1. rhombohedral ordered Mg0.75Zn0.25O (No. 166), uniaxial strain ε = +1% along [11-20]: r²SCANh calculated Eg (direct) 4.725 eV
2. tetragonal BaNi2As2 (No. 139), under an applied pressure of 1.5 GPa: DFT-PBE unit cell dimension a 4.131 Å, unit-cell parameter c 11.75 Å, volumetric mass density 6.702 g/cm3, average nearest-neighbor distance ⟨dNN⟩ 2.573 Å, minimum distance from As to its nearest neighbors 2.359 Å, distance from As to its farthest first-shell neighbor 2.359 Å [experiment: BaNi2As2 (I4/mmm) at ambient pressure: a = 4.112, c = 11.54 Å]
3. orthorhombic indium gallium phosphide In2GaP3 (No. 44), uniaxial strain ε = +0.8% along [010]: PET-OMAD-S (machine-learned potential) softest optical mode frequency at q = 0 (negative if unstable) 65.30 cm-1
4. trigonal InGa2As2Sb (No. 156), uniaxial strain ε = -2.4% along [1-100]: DFT-PBEsol energy difference ΔE with respect to the unstrained lattice 3.697 meV atom⁻¹, uniaxial stress (tension positive) -1.469 GPa
5. tetragonal platinum palladium nickel silicide PtPd2NiSi4 (No. 99): DFT-PBEsol unit cell dimension a 3.311 Å, unit-cell parameter c 9.820 Å, volumetric mass density 8.929 g/cm3, average nearest-neighbor distance ⟨dNN⟩ 2.397 Å, minimum distance from Pd to its nearest neighbors 2.429 Å, distance from Pd to its farthest first-shell neighbor 2.875 Å
6. orthorhombic yttrium scandium aluminum nitride YScAl2N4 (No. 25), ε_biax = -3% in the (001) plane, all other strains zero: DFT-PBE (remark: doubtful) average electron effective mass 0.33 m_0
7. orthorhombic hafnium zirconium titanium nitride HfZr2TiN4 (No. 25), Pmm2 ordering, 62% unlike pairs: DFT-PBE cell volume per atom 11.5 Å^3/atom
8. monoclinic cesium yttrium nickel arsenide CsYNi4As4 (No. 12): MACE-MPA-0 (machine-learned potential) softest optical mode frequency at q = 0 (negative if unstable) 34.36 cm-1
9. cubic lanthanum platinum arsenide La3Pt3As4 (No. 220): HSE03 calculated band gap 0.00 eV
10. orthorhombic lead nickel oxide PbNi2O3 (No. 65): DFT-PBEsol density of states within about 0.2 eV of the Fermi energy 0.642 states/eV per atom, spin polarisation near the Fermi level -31.71 %, maximum local spin moment 0.238 Bohr magnetons
11. trigonal Zn3SSe2 (No. 156), uniaxial strain ε = +1% along [1-100]: Stillinger-Weber (force field) energy difference ΔE with respect to the unstrained lattice 0.556 meV atom⁻¹, uniaxial stress (tension positive) 0.769 GPa
12. NdFeAuSi3 (P-6m2): PET-OMat-S (machine-learned potential) cell volume per atom 16.7 Å^3/atom
13. Zn2SnGeO6 (R3): rigid-ion Morse (force field) compression modulus 210 GPa
14. monoclinic ordered In0.5Al0.5N (No. 8), uniaxial ε_[100] = +3%, ε⊥ = 0: RPBE average electron effective mass 0.13 m_0
15. CdCl2, sheet, +3% uniaxial strain in its plane, at right angles to a shortest lattice vector: DFT-PBEsol softest optical mode frequency at q = 0 (negative if unstable) 122.2 cm-1
16. cubic magnesium cadmium gallium oxide MgCdGa4O8 (No. 216), +2% (001) biaxial strain: rSCAN calculated Eg (direct) 2.500 eV